Calculated properties

Formula  Symmetry  System  Theory  Remark  Result  experiment
monoclinic thallium gallium diselenide  -  on the HSE06 structure  HSE06 with spin-orbit coupling  -  theoretical minimum vertical gap between the valence and conduction bands 1.99 eV  -
Sr3Cu2Sc2O5S2  I4/mmm, tetragonal  -  r2SCAN+D4  -  a 4.058 Å; unit cell dimension c 25.799 Å  a = 4.07, c = 26.02 Å (powder X-ray diffraction)
hexagonal niobium diboride  -  -  r2SCANh  -  a 3.101 Å; unit cell dimension c 3.301 Å  a = 3.089, c = 3.3 Å (ε, AlB2 type)
D022 niobium trialuminide  -  -  optB88-vdW  -  formation energy from the elements -0.42 eV per atom  -
NaCl-type calcium selenide  -  on the r2SCAN+rVV10 structure  G0W0@r2SCAN  -  theoretical electronic band gap 4.00 eV  band gap 3.85 eV (NaCl type, single crystal, 2 K, indirect, X conduction band to Γ valence band)
BaSnS2  P21/c, monoclinic  -  RPBE  it relaxed far from the starting structure  a 6.315 Å; b 12.951 Å; unit cell dimension c 6.424 Å; lattice parameter β 92.77 deg  a = 6.092, b = 12.162, c = 6.246 Å (monoclinic, P21/c setting, powder XRD, on the paper's own axes)
galena (lead sulfide)  -  -  PET-MAD (a learned potential that was trained on r2SCAN), at its own relaxed structure and not DFT's  -  V/N 26.8 Å³ per atom  volume 25.91 Å³/atom (150 K, diffraction)
KSi2P3  C2/c  -  vdW-DF-cx  -  a 10.129 Å; b 10.128 Å; unit cell dimension c 21.072 Å; lattice parameter β 96.90 deg  -
C40 VSi2  P6422  -  vdW-DF-cx  -  a 4.541 Å; unit cell dimension c 6.344 Å  a = 4.571, c = 6.372 Å
PrRu4P12  Im-3, cubic  -  rVV10  -  a 8.189 Å  a = 8.042 Å (filled skutterudite, 300 K, synchrotron diffraction)
molybdenum sesquisulfide (Mo2S3)  P21/m, monoclinic  -  HSE06  -  formation energy from the elements -0.77 eV per atom  formation enthalpy -102 kcal/mol (298 K)
YAG garnet  -  -  LDA  the highest of several  Γ-point LO phonon wavenumber 856 cm-1  -